r2SCAN+D3(BJ) run on trigonal ordered Ti₀.₅Zr₀.₅SSe (P3̄m1) finished: calculated density = 4.484 g cm⁻³, average nearest-neighbor distance = 2.535 Å, a-axis length = 3.611 Å, unit-cell edge length c = 23.68 Å, ⟨d⟩ from the Zr site to its 6 NNs = 2.602 Å
r2SCAN run on rhombohedral calcium orthotellurate (Ca₃TeO₆) (R3̄) finished: calculated density = 4.285 g cm⁻³, average nearest-neighbor distance = 2.044 Å, a-axis length = 5.782 Å, unit-cell edge length c = 13.81 Å, ⟨d⟩ from the Te site to its 6 NNs = 1.925 Å
r2SCAN+D3(BJ) run on pyrite-type palladium diselenide finished: calculated density = 7.373 g cm⁻³, average nearest-neighbor distance = 2.457 Å, a-axis length = 6.198 Å, minimum distance from Pd to any other atom = 2.600 Å; vs experiment: PdSe2 (distorted pyrite-type orthorhombic, Pbca): density = 6.77 g/cm³
HSE06 run on double perovskite RuLuBa₂O₆ finished: calculated density = 7.565 g cm⁻³, average nearest-neighbor distance = 2.168 Å, a-axis length = 8.281 Å, ⟨d⟩ from the Lu site to its 6 NNs = 2.193 Å; vs experiment: a = 8.272 Å (diffraction)
r2SCAN run on hexagonal Ag₃Ca₃SbP₂ (P6̄) finished: calculated density = 5.352 g cm⁻³, average nearest-neighbor distance = 2.813 Å, a-axis length = 7.224 Å, unit-cell edge length c = 4.308 Å, ⟨d⟩ from the Sb site to its 9 NNs = 3.043 Å
r2SCAN run on tetragonal SnHf₃O₈ (P4̄m2) finished: calculated density = 9.757 g cm⁻³, average nearest-neighbor distance = 2.040 Å, a-axis length = 3.561 Å, unit-cell edge length c = 10.50 Å, ⟨d⟩ from the Sn site to its 8 NNs = 2.241 Å
HSE06 run on orthorhombic TiZnCu₂S₄ (Pmn2₁) finished: calculated density = 3.981 g cm⁻³, average nearest-neighbor distance = 2.292 Å, a-axis length = 7.560 Å, length of lattice vector b = 6.512 Å, unit-cell edge length c = 6.246 Å, ⟨d⟩ from the Ti site to its 4 NNs = 2.275 Å
r2SCAN+rVV10 run on trigonal Pt₄MoS₆Se₄ (P3m1) finished: calculated density = 7.687 g cm⁻³, average nearest-neighbor distance = 2.440 Å, a-axis length = 3.561 Å, ⟨d⟩ from the Mo site to its 6 NNs = 2.528 Å